{"compound": "AgTlTe", "space_group": "Pnma", "experimental value": "volume 27.63 Å³/atom (diffraction)", "method": "GGA-PBEsol", "volume [Å³/atom]": 26.8}